formula; space group; case; functional; remark; result; experiment
BaZnInGa2; Imm2; (100) surface, 11.3 Å film; r2SCAN meta-GGA; -; work function 3.48 eV; -
TiNa2TeO6; R3, no. 146; fluorine-on-oxygen substitution (site 2 of 2), 1 out of 18; r2SCAN meta-GGA; -; "computed widest gap near the Fermi level 1.903 eV; computed gap between filled and empty levels 0.479 eV"; -
WMoNb6; Cmmm, no. 65; -; SOGGA; -; volume 16.8 Å³/atom; -
Sn4Rh2LaCa; P-1, no. 2; -; HSE06 hybrid DFT; -; "density of states within about 0.4 eV of the Fermi level 0.312 states/eV per atom; energy of mixing from CaRhSn2 and LaRhSn2 in the Cmcm structure 0.897 meV/atom"; -
Sn3Nb4; I4/mmm, no. 139; neutral niobium-site vacancy (10-fold site), 35-atom supercell; r2SCAN meta-GGA; -; density of states within about 0.4 eV of the Fermi level 0.547 states/eV per atom; -
delafossite GaCuO2; -; aluminum-on-gallium substitution, 25% Al doping; DFT (PBEsol); -; "computed widest gap near the Fermi level 1.195 eV; computed gap between filled and empty levels 1.195 eV"; undoped GaCuO2 (R-3m): band gap 2.55 eV (powder, optical absorption)
NiZrHf2; P4/mmm, no. 123; -; HSE06 hybrid DFT; -; density of states within about 0.4 eV of the Fermi level 0.768 states/eV per atom; -
(010)-oriented anticotunnite Li2O surface; -; 9.3 Å thick; HSE12s; -; computed smallest direct gap 3.882 eV; -
La5Ga2; Ibam; (100) surface, 7.9 Å film; HSE06 hybrid DFT; doubtful: it includes the strain energy of another functional's geometry; surface energy 0.96 J/m2; -
CdPb2Se2Te; P-3m1, no. 164; neutral cadmium-site vacancy, 24-atom supercell; HSE06 hybrid DFT; -; "computed widest gap near the Fermi level 0.766 eV; computed gap between filled and empty levels 0.000 eV"; -
Sn2SeTe; I41/amd; -; DFT (PBEsol); -; energy of formation -0.34 eV/atom; -
RhRuSrP2; I-4m2, no. 119; -; DFT (PBEsol); -; energy of formation -1.01 eV/atom; -
ThPbI6; P-31c; -; revM06; -; computed band gap 4.61 eV; -
GaAuAg2F6; C2/m, no. 12; -; HSE06 hybrid DFT; doubtful; hole mass (harmonic mean over directions) 2.582 m_e; -
(101)-oriented Sn2Rh surface; I4/mcm, no. 140; 10.6 Å thick; BEEF-vdW; -; work function 4.53 eV; -
Cd2OSe; I-42d; -; r2SCAN+D4; -; computed band gap 0.31 eV; -